Q: What does r²SCAN give for a (1̄11) slab of Ni₇PdSi₈ (space group P1̄, no. 2) (no spin)?
A: The work function is 4.60 eV.

Q: What does r²SCAN give for a (111) slab of L12 Pt₃Ga (space group Pm3̄m, no. 221)?
A: The work function is 5.06 eV.

Task: estimate the r²SCAN result for a (11̄0) slab of Th₂U₂Hf₅P₁₀ (space group P1̄, no. 2).
Answer: work function 4.05 eV

Q: What does r2SCAN+rVV10 give for the (0001) surface of KBaGaC6 (space group P-3m1)?
A: The work function is 2.94 eV.

Q: What does r²SCAN give for the (102) surface of TaIrB (space group Pnma)?
A: The work function is 5.00 eV.

Q: What does r²SCAN give for a (100) slab of CuMnS₂ (space group I4̄2d, no. 122)?
A: The work function is 5.95 eV.

Task: estimate the r²SCAN result for a (101) slab of Th₄ZrAgIn₂ (space group I4/mcm, no. 140).
Answer: work function 3.47 eV

Q: What does r²SCAN give for a (100) slab of platinum (space group Fm3̄m, no. 225)?
A: The work function is 5.74 eV.
As measured, the (100) surface of Pt (Fm-3m) has a work function of 5.82 eV ((100) face).

Task: estimate the r²SCAN result for a (101) slab of TbNiIrAs₂ (space group P4/nmm, no. 129) (no spin).
Answer: work function 3.60 eV

Task: estimate the r²SCAN result for a (0001) slab of TaIr₃Pd₂ (space group P3̄m1, no. 164).
Answer: work function 4.87 eV

Task: estimate the GGA-PBEsol result for a (114) slab of MgCu₂Si₂ (space group I4/mmm, no. 139).
Answer: work function 4.57 eV

Q: What does r²SCAN give for a (113) slab of TiZnGa₂ (space group P4₂/mmc, no. 131)?
A: The work function is 4.30 eV.

Task: estimate the GGA-PBEsol result for a (115) slab of Ti₇AgGa₂ (space group P4/mmm, no. 123).
Answer: work function 4.33 eV

Task: estimate the r²SCAN result for a (010) slab of ScTi₅N₄ (space group Pmmm, no. 47).
Answer: work function 2.55 eV

Task: estimate the r²SCAN result for a (110) slab of Ni₂ZnGe₃ (space group C222₁, no. 20) (no spin).
Answer: work function 4.71 eV

Task: estimate the r2SCAN+rVV10 result for a (100) slab of Gd₂IrTe (space group Pnma, no. 62).
Answer: work function 4.40 eV

Task: estimate the r²SCAN result for the (211) surface of Mg4Ir6PtAs6 (space group Im-3m).
Answer: work function 4.15 eV

Q: What does r²SCAN give for a (100) slab of Pd₃Au₃Zn₂Al₄ (space group Immm, no. 71)?
A: The work function is 4.82 eV.

Q: What does r²SCAN give for the (13-2) surface of Au4Zn (space group C2/m)?
A: The work function is 5.10 eV.

Task: estimate the r²SCAN result for a (001) slab of Fe₅GeSi₂ (space group Cmcm, no. 63).
Answer: work function 4.07 eV

Q: What does r2SCAN+rVV10 give for the (210) surface of Sc3MgN (space group Pm-3m)?
A: The work function is 3.10 eV.

Task: estimate the r²SCAN result for a (211) slab of Zr₃Si₂ (space group P4/mbm, no. 127).
Answer: work function 3.69 eV

Task: estimate the r²SCAN result for a (021) slab of Ta₄PtZn₂ (space group Cmmm, no. 65).
Answer: work function 4.14 eV

Q: What does r²SCAN give for a (011̄3) slab of MgZrAs₂ (space group P3̄m1, no. 164)?
A: The work function is 4.00 eV.

Q: What does r²SCAN give for the (112) surface of TaIr7 (space group P4/mmm)?
A: The work function is 5.34 eV.

Task: estimate the r²SCAN result for the (100) surface of BaThPt4 (space group F-43m).
Answer: work function 2.50 eV

Task: estimate the GGA-PBEsol result for a (110) slab of CoRhGa₂ (space group Fm3̄m, no. 225).
Answer: work function 4.95 eV

Task: estimate the GGA-PBEsol result for the (0001) surface of LaOsSiH2 (space group P63/mmc).
Answer: work function 1.87 eV

Q: What does r²SCAN give for the (110) surface of RhIrP (space group F-43m)?
A: The work function is 4.93 eV.

Task: estimate the r2SCAN+rVV10 result for a (101̄0) slab of Cs₂PtSn₃ (space group P6̄2m, no. 189).
Answer: work function 2.58 eV

Q: What does r²SCAN give for a (001) slab of Co₆Pt₂Si (space group Cmcm, no. 63)?
A: The work function is 4.91 eV.

Task: estimate the r²SCAN result for a (100) slab of Ni₈Ru (space group I4/mmm, no. 139).
Answer: work function 4.45 eV